First-principles data

- GdCuGe24Si32P5H (space group P1): r2SCAN bulk modulus 80 GPa
- Lu2HfS5 (space group P-1): HSE06 calculated band gap 2.6 eV
- (20-1) Fe2NiPt2Al surface (space group P2/m): r2SCAN work function 4.8 eV
- Cr2Te4O11 (space group P2_1): HSE06 calculated band gap 3.8 eV
- (110) Ru3Rh surface (space group P2_1/m): r2SCAN surface energy 3.0 J/m²
- Th2Ta4Al7 (space group R-3m): r2SCAN net moment 0.0 μB per atom
- ThCo2CAs (space group Cmcm): r2SCAN bulk modulus 147 GPa
- Cd3AsI3 (space group Cmc2_1): r2SCAN+rVV10 volume 37 Å³ per atom
- Gd2MgHfO6 (space group P2_1/c), partner: GaAs(110): HSE06, with the interface's dipole by r2SCAN barrier for electrons from GaAs(110) by HSE06, with the interface's dipole by r2SCAN 2.46 eV, barrier for holes from GaAs(110) by HSE06, with the interface's dipole by r2SCAN 2.52 eV
- PtRhSe2IF (space group P-1): rev-vdW-DF2 energy of formation -0.6 eV per atom
- CsCo24Ge26 (space group C2): r2SCAN (remark: the magnetic order is undecided) largest atomic moment 0.94 μB, magnetisation 0.10 T, size of the spin polarisation at Fermi level 16 %
- Li2MgGa4Se8 (space group P-4): r2SCAN+rVV10 volume 24 Å³ per atom
- LiInSiTeSe3 (space group P1): r2SCAN+rVV10 density 4.56 g/cm³, energy above competing phases 23 meV/atom, cohesive energy 3.52 eV/atom
- Sr2PdPtO6 (space group P2_1/m): r2SCAN+rVV10 net moment 0.0 μB per atom
- NbV3O10 (space group P21), compare: mixture: LDA calculated band gap in LDA 1.64 eV
- Bi2O3 (space group Ia-3): r2SCAN volume 17 Å³ per atom [measured: Bi2O3 (P-421c): volume = 16.88 Å³/atom (diffraction)]
- wadsleyite (magnesium orthosilicate): HSE06 net moment 0.0 μB per atom
- NaMgAl13Te20 (space group P1): r2SCAN electronic permittivity by r2SCAN 6.71
- BaCdSiTe4 (space group P4/nbm): r2SCAN+rVV10 calculated band gap 1.3 eV
- Li2GdSiN3 (space group C2/m): HSE06 calculated least direct gap 3.55 eV, calculated band gap with spin-orbit coupling 3.30 eV
- (100) GdLuGaAlO6 surface (space group P2_1): band alignment (HSE06, as a correction to r2SCAN) (remark: a learned potential puts a cut that couldn't be used 0.15 J/m² lower) barrier for electrons from GaN by HSE06 2.64 eV, barrier for holes from GaN by HSE06 0.87 eV, limiting barrier from GaN by HSE06 at the most stable face 0.87 eV
- α-lithium aluminate (space group R-3m), neutral oxygen vacancy, at the O-rich extreme: r2SCAN defect formation energy 7.4 eV
- Bi16Ge2Si10O47(O2) (space group P1): HSE06 volume 15 Å³ per atom
- Ca4SnAs4 (space group P2_12_12_1): r2SCAN volume 26 Å³ per atom